Compound & Symmetry & Case & Method & Remark & Result & experimental value \\
\hline
AlLi5S4 & P2_1/m, monoclinic & Ge atom occupying an Al lattice site (Ge_Al), 1 in 4 & DD-RSH-CAM & - & calculated widest gap near the Fermi level 2.314 eV; calculated gap between filled and empty levels 1.616 eV; net spin moment of the cell 1 μB; largest spin moment on one atom 0.195 μB & - \\
TiC2O6 & P21/c & B substituting for C, 25% B & GW (G₀W₀@r²SCAN) & doubtful & calculated widest gap near the Fermi level 2.644 eV & - \\
Ca6O8Sn & Fm-3m, cubic & - & r2SCAN meta-GGA & - & calculated widest gap near the Fermi level 3.839 eV; calculated gap between filled and empty levels 3.839 eV & - \\
HfPt4S4Se6 & Cm, monoclinic & - & HISS+SOC & - & calculated widest gap near the Fermi level 1.181 eV; calculated gap between filled and empty levels 1.181 eV & - \\
La2NbO8Ta & C2, monoclinic & N atom occupying an O lattice site (N_O) (site 1 of 4), 1 in 16 & HSE06 hybrid DFT & - & calculated widest gap near the Fermi level 2.466 eV; calculated gap between filled and empty levels 2.248 eV; net spin moment of the cell 1 μB; largest spin moment on one atom 0.539 μB & - \\
Ba3MoO6 & R-3 & S substituting for O (site 1 of 2), 1 in 24 & HISS & - & calculated widest gap near the Fermi level 3.700 eV; calculated gap between filled and empty levels 3.700 eV & - \\
LuTaO4 & P21/c & - & DD-PBE0 & - & calculated widest gap near the Fermi level 5.872 eV; calculated gap between filled and empty levels 5.872 eV & - \\
O4VZr & C2/m, monoclinic & neutral vacant O site (Va_O) (site 1 of 4), 36-atom cell & DFT (PBEsol) & doubtful & calculated widest gap near the Fermi level 2.249 eV & - \\
Br6CsIn2La & R3, rhombohedral & neutral La on the In site (La_In) (site 1 of 2), 40-atom cell & GW (G₀W₀@r²SCAN) & - & calculated widest gap near the Fermi level 3.447 eV; calculated gap between filled and empty levels 1.429 eV & - \\
3R beta-CCuNS & - & - & r²SCAN+rVV10 & - & calculated widest gap near the Fermi level 2.294 eV; calculated gap between filled and empty levels 2.294 eV & band gap = 3.6 eV (beta, hexagonal (rhombohedral), powder, UV-visible absorption) \\
Ag2HgS2Se2Si & Fmm2, orthorhombic & As atom occupying a S lattice site (As_S), 1 in 8 & HLE16 & - & calculated widest gap near the Fermi level 0.830 eV; calculated gap between filled and empty levels 0.000 eV & - \\
Mo3S4Se4W & P-6m2, hexagonal & - & HSE06+D3 & - & calculated widest gap near the Fermi level 1.309 eV; calculated gap between filled and empty levels 1.309 eV & - \\
Ge3Si6Sn & I-4m2, tetragonal & neutral H interstitial (H_i), 30-atom cell & vdW-DF2 & - & calculated widest gap near the Fermi level 0.323 eV; calculated gap between filled and empty levels 0.000 eV & - \\
NbCl2I2 & Immm & neutral I vacancy (site 2 of 2), 40-atom cell & DD-r²SCANH & - & calculated widest gap near the Fermi level 1.451 eV; net spin moment of the cell 1 μB; largest spin moment on one atom 0.205 μB & - \\
F8MgSrZn2 & Cmmm, orthorhombic & Ga atom occupying a Zn lattice site (Ga_Zn), 1 in 8 & DFT-LDA & - & calculated widest gap near the Fermi level 4.326 eV; calculated gap between filled and empty levels 0.000 eV & - \\
Ba3SiO5 & P-43m & neutral He interstitial, 36-atom cell & SOGGA11-X & doubtful: the cells may differ in a second way, such as a distortion that only some of them made, so their differences needn't come from the stated change & calculated widest gap near the Fermi level 6.572 eV; calculated gap between filled and empty levels 6.572 eV & - \\
epsilon-InSe & - & Cu atom occupying a Se lattice site (Cu_Se) (site 1 of 2), 1 in 16 & HSE06 hybrid DFT & doubtful & calculated widest gap near the Fermi level 0.680 eV; net spin moment of the cell 0.500 μB; largest spin moment on one atom 0.039 μB & undoped InSe (P-6m2): band gap = 1.31 eV (4 K, near-band-edge photoluminescence peak) \\
Pb20S15Se6Sn & Cm, monoclinic & - & HISS & - & calculated widest gap near the Fermi level 0.745 eV; calculated gap between filled and empty levels 0.745 eV & - \\
CsPdCl3 & Ibam & - & HSE06+SOC & - & calculated widest gap near the Fermi level 3.152 eV; calculated gap between filled and empty levels 3.152 eV & - \\
Bi4Ge3O12 & I-43d & - & HISS & - & calculated widest gap near the Fermi level 5.775 eV; calculated gap between filled and empty levels 5.775 eV & band gap = 4.1 eV (eulytite, 298 K, approximate value) \\
Al3GaIn3P7 & Imm2, orthorhombic & Hf atom occupying an In lattice site (Hf_In) (site 1 of 3), 1 in 6 & r²SCAN+rVV10 & - & calculated widest gap near the Fermi level 1.165 eV; calculated gap between filled and empty levels 0.000 eV & - \\
MgO5Sn2 & Cmc2_1, orthorhombic & - & HSE06 hybrid DFT & - & calculated widest gap near the Fermi level 3.683 eV; calculated gap between filled and empty levels 3.683 eV & - \\
Al3C3Y & P6_3/mmc, hexagonal & - & HSE06 hybrid DFT & - & calculated widest gap near the Fermi level 0.605 eV; calculated gap between filled and empty levels 0.605 eV & - \\
Br6K2Te & P2_1/c, monoclinic & I atom occupying a Br lattice site (I_Br) (site 2 of 3), 1 in 24 & vdW-DF-cx & - & calculated widest gap near the Fermi level 2.341 eV; calculated gap between filled and empty levels 2.341 eV & undoped Br6K2Te (P21/c): optical gap = 2.17 eV (optical) \\